Computed values

compound & space group & case & functional & remark & result & experiment \\
\hline
Lu6N5 & C2/m & (131) surface & r2SCAN & - & surface energy σ 1.29 J m-2 & - \\
monoclinic SnZn15Si16As16P16 & C2, no. 5 & - & r2SCANh & - & volume per atom 20.3 Å³/atom & - \\
Ag2GeS3 & Cmc21 & - & r2SCAN & - & volume per atom 22.4 Å³/atom & volume 22.06 Å³/atom (diffraction) \\
orthorhombic AuNa2As & Cmcm, no. 63 & - & r2SCAN & - & density 5.92 g/cm3; energy relative to competing phases -77 meV per atom; cohesive energy 2.70 eV atom⁻¹ & - \\
Cu2ZnGeTe2S2 & Pmn21 & - & r2SCAN & - & density 5.36 g/cm3; energy relative to competing phases 53 meV per atom; cohesive energy 3.31 eV atom⁻¹ & - \\
orthorhombic BaGeN2 & Pbca, no. 61 & - & HSE06 & - & volume per atom 15.7 Å³/atom & - \\
rhombohedral PbGe4Te4Se(11-20) slab & R3m, no. 160 & - & r2SCAN+rVV10 & - & surface energy σ 0.47 J m-2 & - \\
orthorhombic MoScB4 & Immm, no. 71 & - & PBEsol & - & incompressibility 265 GPa & - \\
CsCl-type MoTa & - & - & RPA on RPBE's orbitals, for r2SCAN+rVV10's lowest face & - & surface energy in the random phase approximation 3.21 J m-2 & - \\
monoclinic MoGd2O6(241) slab & - & - & r2SCAN+U+rVV10 & - & surface energy σ 1.20 J m-2 & - \\
monoclinic Ta2As4O15 & P21, no. 4 & - & an optimally tuned hybrid (PBE-based, with a spin-orbit correction) & - & calculated smallest vertical gap minus fundamental gap at the optimally tuned hybrid level 0.05 eV & - \\
Sc2CoGa8 & P4/mmm & (101) surface, no spin & r2SCAN & - & work function Φ 4.08 eV & - \\
orthorhombic Zn2MgO3(100) slab & Cmc21, no. 36 & - & r2SCAN & - & IP 6.47 eV & - \\
antifluorite Rb2O & Fm-3m, no. 225 & - & r2SCAN & - & density 4.04 g/cm3; energy relative to competing phases -129 meV per atom; cohesive energy 2.50 eV atom⁻¹ & density 4 g/cm³, cohesive energy 743 kJ/mol (atomization energy of the solid, per formula unit) \\
rhombohedral MnZnO3 & R3c, no. 161 & - & r2SCAN & - & density 5.93 g/cm3; energy relative to competing phases 82 meV per atom; cohesive energy 4.46 eV atom⁻¹ & - \\
delta′-NbN(10-11) slab & P63/mmc, no. 194 & - & PBEsol & - & work function Φ 3.85 eV & NbN (phase not stated): work function 3.92 eV \\
hexagonal IrRu5 & P-62m, no. 189 & - & r2SCAN & - & incompressibility 348 GPa & - \\
tetragonal SnNi8 & I4/mmm, no. 139 & - & r2SCAN & - & shear modulus of elasticity 84 GPa; tensile modulus 222 GPa & - \\
orthorhombic ZrPb2Se4 & Pbam, no. 55 & - & r2SCAN+rVV10 & - & shear modulus of elasticity 18 GPa; tensile modulus 47 GPa & - \\
tetragonal Zn8ScSi7Sb16 & I-4, no. 82 & - & HSEsol & - & calculated band gap 0.00 eV & - \\
orthorhombic AlMg2AgSe4 & Pmn21, no. 31 & neutral vacancy on the Se sublattice (V_Se) & r2SCAN & - & change in net spin moment caused by a single vacancy 0.00 μ_B & - \\
BaBi2Ta2O9 & Fmm2 & - & HSE06 (on a learned potential's structures, which DFT didn't relax again where its forces were small, with any size correction from that potential's own relaxations, and in HSE06's lattice) & here with no correction for the supercell's size & O vacancy migration barrier along the lowest-energy path (HSE06) 0.68 eV & - \\
monoclinic MoZnO4 & P2/c, no. 13 & - & r2SCAN+rVV10 & - & incompressibility 158 GPa & - \\
orthorhombic Ti3GeN & Cmcm, no. 63 & - & r2SCAN & - & magnetic moment per atom 0.00 Bohr magnetons per atom & - \\